Simulation summary

Experimentally, bulk Ni3Sn (P63/mmc) has a band gap of 0 eV (a metal, no gap). L12 Ni3Sn(111) (Pm-3m, no. 221) (slab thickness = 4.2 Å) was studied in PBEsol, where its computed bandgap energy equals 0.00 eV. Within r2SCAN, Pd4Ni2Ge2Si(010) (Amm2, no. 38) (slab thickness = 10.9 Å) is found to have a γ_surf of 1.66 J/m². CoNiSi (Pnma) was studied in PBEsol, where its E_f equals -0.57 eV per atom. Ca2Rh(111) (Fm-3m, no. 225) (slab thickness = 3.9 Å) was studied in MS0, where its electronic DOS in a window of about ±0.2 eV centered on the Fermi energy equals 0.752 states/eV per atom. Within r2SCAN, tin substituting for arsenic in Sc3As2Se (C2/m, no. 12) (1 out of 10) is found to have a unit-cell parameter a of 6.730 angstrom, a unit cell dimension b of 11.68 angstrom, a lattice parameter c of 3.889 angstrom, an average bond length at the dopant site (6 nearest neighbors) of 2.823 angstrom and a relative change in volume per atom of 1.671 %. Ga2SnI6 (R3) was studied in rVV10, where its frequency of the lowest Γ-point optical mode (negative values denote imaginary frequencies) equals 27.50 1/cm. Within PBEsol, the neutral nitrogen interstitial in MgHfPtZn (F-43m, no. 216) (pure-element reservoirs, 32-atom supercell) is found to have an E_f of -0.63 eV. Within HISS, K2AgVSe4(100) (Fddd, no. 70) (slab thickness = 5.9 Å) is found to have a computed bandgap energy of 1.33 eV. Neutral scandium on the magnesium site (site 1 of 3) in CaMg5Sc4 (P4/mmm, no. 123) (pure-element reservoirs, 40-atom supercell) was studied in r2SCAN+D3(BJ)-ATM, where its E_f equals 0.52 eV. Within MACE-MPA-0 (machine-learned potential), Y2SiSe (I41/amd) is found to have a K0 of 67 GPa. Within HISS, Ti2InN (P63/mmc) is found to have an electronic DOS in a window of about ±0.4 eV centered on the Fermi energy of 0.321 states/eV per atom. Hf2PdSi2(100) (Immm, no. 71) (slab thickness = 3.8 Å) was studied in r2SCAN, where its workfunction equals 3.93 eV. Within r2SCAN, W4Mo5 (I4/mmm, no. 139) is found to have a unit-cell parameter a of 9.471 angstrom and a lattice parameter c of 3.162 angstrom. Within PBEsol, GdS2 (P21/c) is found to have a maximum spin magnetic moment on a single atom of 6.924 Bohr magnetons. YCuAs2 (C2/m, no. 12) was studied in r2SCAN, where its unit-cell parameter a equals 5.483 angstrom, its unit cell dimension b equals 5.484 angstrom and its lattice parameter c equals 10.34 angstrom. Within PBEsol, the (10-11) surface of Ir4Co (R-3m) (9.3 Å film) is found to have a workfunction of 5.29 eV. Within PBEsol, silicon substituting for oxygen (next to 4 Ca) in cubic pyrochlore Ca2Ta2O7 (1 out of 28) is found to have a computed largest Eg near the Fermi energy of 1.952 eV and a computed electronic gap between occupied and empty levels of 0.042 eV. BaSn5Te6 (C2/m, no. 12) was studied in HSE06, where its computed minimum direct band gap equals 0.852 eV and its hole effective mass (harmonic mean over directions) equals 0.118 m_0. Antimony substituting for silicon in Y2Cr2CSi2 (C2/m, no. 12) (1 out of 8) was studied in LDA, where its electronic DOS in a window of about ±0.4 eV centered on the Fermi energy equals 0.572 states/eV per atom. Phosphorus substituting for copper in chalcopyrite CuBSe2 (1 out of 8) was studied in vdW-DF3-opt2 (remark: doubtful: it includes the strain energy of another functional's geometry), where its substitution energy equals 2.89 eV. Chlorine substituting for selenium (site 3 of 4) in MgPb2Se3 (P-3m1, no. 164) (1 out of 18) was studied in HSE06 (remark: doubtful: it includes the strain energy of another functional's geometry), where its substitution energy equals 0.06 eV. Ge substituting for Al in AlSnO3 (P-31m) (1 in 6) was studied in r2SCAN, where its substitution energy equals 4.83 eV. A (11-20) film of PdAuCuSn2 (about 9 Å thick (on the ordered crystal's own axes), with Bi for the outermost Sn) was studied in PBEsol, where its electronic DOS in a window of about ±0.2 eV centered on the Fermi energy equals 0.395 states/eV per atom. Sc4C2SSe(11-20) (P-6m2, no. 187) (slab thickness = 3.4 Å) was studied in HISS+SOC (remark: doubtful: this k-mesh is coarse for a metal), where its ionization energy equals 4.91 eV. Within vdW-DF-C09, thallium substituting for indium in Ba2AuInO4 (P4/mmm, no. 123) (1 out of 4) (remark: doubtful: it includes the strain energy of another functional's geometry) is found to have a substitution energy of 2.93 eV. Cu2HgSiTe4 (Pmn21) was studied in r2SCAN, where its hole effective mass (harmonic mean over directions) equals 0.196 m_0. Within PBEsol, the neutral gallium vacancy (next to 4 Sb) in InGa3N2Sb2 (R3m, no. 160) (pure-element reservoirs, 32-atom supercell) is found to have an E_f of -1.02 eV. Within MS1, a two-dimensional (2D) nanosheet of HfZrS2Se2 (P2_1/m, no. 11) (number of layers: 4) is found to have an ionization energy of 6.09 eV. AgTaCl6 (R-3) was studied in WC, where its computed largest Eg near the Fermi energy equals 1.894 eV and its computed electronic gap between occupied and empty levels equals 1.894 eV. Within r2SCAN+D3(BJ)-ATM, Ti3Au3Zn3AlGa2 (P-1, no. 2) is found to have an electronic DOS in a window of about ±0.4 eV centered on the Fermi energy of 0.541 states/eV per atom and a mixing energy relative to TiAuZnGa and TiAuZnAl in the Pmmm structure of 0.208 meV per atom. CaYRh2 (P4/mmm, no. 123) was studied in r2SCAN, where its E_f equals -0.64 eV per atom. Within PBEsol, LaNiPt3Ga6 (P-6m2) is found to have a C33 of 181.5 GPa, a C44 of 61.00 GPa, a max. Γ phonon freq. (computed cell) of 226.7 1/cm, a ν_VRH of 0.345, a longitudinal wave speed cL in a polycrystal of 4.314 km s⁻¹ and an aggregate shear-wave velocity VS of 2.096 km s⁻¹.